DFT results

optB88-vdW predicts that Sc2InN3 (space group P-3m1) has a hole effective mass (harmonic mean over directions) of 0.422 m₀.
In the lab, unstrained ZnO (P63mc) shows a volume of 11.90 Å³/atom (298 K, diffraction). DFT (PBEsol) predicts that ZnO (space group F-43m) (-1.2% biaxial strain in the (001) plane) has an atomic volume of 12 Å³ per atom.
Experimentally, KYS2 (R-3m) has a volume of 25.54 Å³/atom (293 K, diffraction). DFT (PBE) gives KYS2 (space group R-3m) an atomic volume of 26 Å³ per atom.
DFT-LDA predicts that AgCuAl2 (space group P2/m) has an atomic volume of 14 Å³ per atom.
PBEsol+D3(BJ) gives Mg3ZnO4 (space group Pm-3m) (-2% biaxial strain in the (001) plane) a strain energy per atom of 8.880 meV per atom and a ⟨σ∥⟩ (tension positive) of -7.792 GPa.
Experimentally, PbS (Fm-3m) has a bulk modulus of 51 GPa (alpha, rock salt (B1), angle-dispersive powder XRD in DAC). DFT-LDA gives galena (PbS) a K0 of 65 GPa.
When unstrained CuAlO2 (R-3m) is measured, the volume is 10.04 Å³/atom (diffraction). PBEsol+D3 gives delafossite CuAlO2 (space group R-3m) (+1% biaxial strain in the (0001) plane) an atomic volume of 10 Å³ per atom.
When BN (cubic (c-BN), F-43m) is measured, the shear modulus is 405 GPa. When BN (hexagonal, P63/mmc) is measured, the Young's modulus is 84 GPa (ceramic, hot-pressed, parallel direction). DFT (PBE) predicts that w-BN (space group P63mc) has a hole effective mass (harmonic mean over directions) of 0.694 m₀, a Voigt–Reuss–Hill shear modulus of 383.2 GPa, a Young's modulus (Voigt–Reuss–Hill average) of 856.9 GPa, an elastic modulus C11 of 927.4 GPa and an elastic modulus C12 of 130.9 GPa.
DFT (PBEsol) gives GaB2N2P (space group I-4m2) (on the lattice of AlB2N2P) an average electron effective mass of 0.40 m₀.
Experiment gives CaSi2 (R-3m) a resistivity of 33.2 μΩ cm (3-layer polytype, polycrystal, 273 K). DFT (PBEsol) gives tr3-CaSi2 a ρ(300 K) of 35 μΩ·cm.
DFT (PBEsol) predicts that cubic ZnSe (-2.4% biaxial strain in the (001) plane, other dimensions held) has a nearest-neighbor distance averaged over all atoms of 2.399 angstrom, a minimum first-shell coordination distance d_min of Zn of 2.399 angstrom and a longest Zn–neighbour distance in the first coordination sphere of 2.399 angstrom.
As measured, unstrained KTaO3 (Pm-3m) has a smallest direct gap of 4.35 eV (single crystal, spectroscopic ellipsometry). WC+SOC predicts that cubic perovskite KTaO3 (+2.4% biaxial strain in the (001) plane) has a theoretical minimum direct band gap of 2.415 eV.
In experiments on Si (Fd-3m), the bulk modulus is 98.8 GPa (isothermal). DFT (PBEsol) predicts that diamond cubic Si (space group Fd-3m) has a K0 of 94 GPa.
r2SCAN meta-GGA predicts that AgAl3 (space group P6_3/mmc) (on the lattice of IrAl3) has a DOS within ~0.2 eV of EF of 0.391 states/eV per atom.
DFT (PBEsol) gives B1 YSe (+2% biaxial strain in the (001) plane) a density ρ of 5.839 g cm⁻³, a nearest-neighbor distance averaged over all atoms of 2.836 angstrom, a minimum first-shell coordination distance d_min of Se of 2.836 angstrom, a longest Se–neighbour distance in the first coordination sphere of 2.901 angstrom and an out-of-plane strain normal to (001) of -0.320 %.
PET-OMAD-S (machine-learned potential) gives PdAuInSb (space group P3m1) (remark: without LO-TO splitting) a highest optical phonon frequency at Γ of 191 1/cm.
DFT (PBEsol) gives half-Heusler LiZnP a lowest Γ-point phonon frequency excluding acoustic modes (imaginary reported as negative) of 236.4 1/cm.
DFT-LDA predicts that Li2MgZnAs2 (space group P-4m2) has an atomic volume of 18 Å³ per atom.
In the lab, CdSe (P63mc) shows a band gap of 1.74 eV (α, 298 K). DFT (PBEsol) predicts that wurtzite CdSe has a theoretical energy band gap of 0.5 eV.
PET-OMat-S (machine-learned potential) predicts that niningerite (MgS) (+1% biaxial strain in the (001) plane) has a lattice thermal conductivity (κxx + κyy + κzz)/3 at 300 K of 12.77 W/m·K, a 300 K lattice thermal conductivity (LTC) transverse to the c axis of 12.07 W/m·K, a lattice thermal conductivity in the c direction at 300 K of 14.17 W/m·K and an isotopically pure lattice thermal conductivity κ_pure at 300 K, averaged over x, y and z of 13.24 W/m·K.
Experiment gives TaN (phase not stated) a formation enthalpy of -1.308 eV/atom (298 K). DFT (PBEsol) predicts that ε-TaN (space group P-62m) has a formation enthalpy of -1.3 eV per atom.
DFT (PBEsol) predicts that MgZnO2 (space group P-6m2) (+2% uniaxial strain along [1-100]) has an average Poisson strain of -0.789 %.
DFT (PBEsol) gives YScIn2N4 (space group R3m) an atomic volume of 13 Å³ per atom.
PET-OMAD-S (machine-learned potential) gives GaAl3Sb4 (space group P-4m2) a Voigt–Reuss–Hill shear modulus of 28.44 GPa, a Young's modulus (Voigt–Reuss–Hill average) of 71.10 GPa, an elastic modulus C11 of 91.17 GPa, an elastic modulus C12 of 16.15 GPa, an elastic modulus C13 of 34.64 GPa and an elastic modulus C33 of 73.61 GPa.